{"compound": "TiSi2C3", "space_group": "P6_3mc, hexagonal", "method": "PBE+U", "calculated largest energy gap near the Fermi level [eV]": 0.970, "calculated highest occupied to lowest unoccupied eigenvalue gap [eV]": 0.970}
{"compound": "KPd2O3", "space_group": "R-3m, rhombohedral", "system": "barium incorporated on the potassium sublattice, substituted fraction x = 1/8", "method": "HSEsol", "remark": "doubtful", "calculated largest energy gap near the Fermi level [eV]": 1.095}
{"compound": "caesium silver antimony chloride", "space_group": "I4/mmm, tetragonal", "system": "tellurium incorporated on the chlorine sublattice, substituted fraction x = 1/18", "method": "PBEsol", "calculated largest energy gap near the Fermi level [eV]": 0.864, "calculated highest occupied to lowest unoccupied eigenvalue gap [eV]": 0.000}
{"compound": "W2Mo2S5Se3", "space_group": "P3m1", "method": "PBEsol", "calculated largest energy gap near the Fermi level [eV]": 0.519, "calculated highest occupied to lowest unoccupied eigenvalue gap [eV]": 0.519}
{"compound": "YSc2In2N5", "space_group": "Cm, monoclinic", "system": "neutral nitrogen vacancy (next to 1 In, 3 Sc and 2 Y), supercell of 30 atoms", "method": "TPSS", "calculated largest energy gap near the Fermi level [eV]": 0.504, "calculated highest occupied to lowest unoccupied eigenvalue gap [eV]": 0.000}
{"compound": "ordered MoS1.25Se0.75", "space_group": "P3m1, trigonal", "system": "tungsten incorporated on the molybdenum sublattice (site 1 of 4), substituted fraction x = 1/12", "method": "GFN1-xTB (tight binding)", "remark": "doubtful: it relaxed to a cell whose proportions differ from the given one's by over 8%", "calculated largest energy gap near the Fermi level [eV]": 0.432, "calculated highest occupied to lowest unoccupied eigenvalue gap [eV]": 0.432}
{"compound": "cubic scandium(III) oxide", "space_group": "Ia-3, cubic", "system": "neutral scandium self-interstitial, supercell of 40 atoms", "method": "r2SCAN", "calculated largest energy gap near the Fermi level [eV]": 3.684, "calculated highest occupied to lowest unoccupied eigenvalue gap [eV]": 0.000, "experiment": "undoped Sc2O3 (Ia-3): band gap 5.9 eV (single crystal)"}
{"compound": "GeSi5C6", "space_group": "P3m1", "system": "neutral C vacancy (site 4 of 6), 48-atom cell", "method": "HSE06@PBE", "calculated largest energy gap near the Fermi level [eV]": 0.617, "calculated highest occupied to lowest unoccupied eigenvalue gap [eV]": 0.272}
{"compound": "orthorhombic Sb2Se3", "space_group": "Pnma", "method": "PBE0", "calculated largest energy gap near the Fermi level [eV]": 1.975, "calculated highest occupied to lowest unoccupied eigenvalue gap [eV]": 1.975, "experiment": "band gap 1.15 eV"}
{"compound": "zinc metasilicate", "space_group": "R32, rhombohedral", "system": "neutral silicon vacancy, supercell of 40 atoms", "method": "PBEsol", "remark": "doubtful: the moment doesn't fit the electron count, so bands are partly filled on this k-mesh", "calculated largest energy gap near the Fermi level [eV]": 3.515, "calculated highest occupied to lowest unoccupied eigenvalue gap [eV]": 0.000}
{"compound": "W2MoS5Se", "system": "neutral antisite sulfur on the tungsten sublattice (next to 5 S and 1 Se) in a sheet, supercell of 27 atoms", "method": "revPBE", "calculated largest energy gap near the Fermi level [eV]": 0.447, "calculated highest occupied to lowest unoccupied eigenvalue gap [eV]": 0.447}
{"compound": "CaCd2P2", "space_group": "P-3m1, trigonal", "method": "WC", "calculated largest energy gap near the Fermi level [eV]": 0.861, "calculated highest occupied to lowest unoccupied eigenvalue gap [eV]": 0.861, "experiment": "band gap 1.58 eV (powder, photoluminescence)"}